rock-salt GaN, +4.5% (110) biaxial strain
functional: GFN1-xTB (tight binding)
volume per atom: 11.7 Å3/atom
observed: unstrained GaN (P63mc): volume = 11.52 Å³/atom (diffraction)

VInAsF6 (P3)
functional: DFT-LDA
remark: doubtful
CBM effective mass: 1.37 m_0

Al1 Fe1 La2 O6 (I4/m, no. 87), -1.5% (001) biaxial strain
functional: HSE06 hybrid DFT
remark: not the ground state
largest single-site spin moment (m_max): 4.135 μ_B
mean in-plane normal stress in the tension-positive convention: -5.300 GPa

SrPt4Ag (F-43m)
functional: HISS
density of states within about 0.4 eV of the Fermi energy: 0.420 states/eV per atom
Hill-averaged shear modulus GH: 62.30 GPa
VRH-averaged elastic modulus E: 164.7 GPa
elastic constant C11: 222.4 GPa
elastic constant C12: 119.4 GPa
elastic constant C44: 70.76 GPa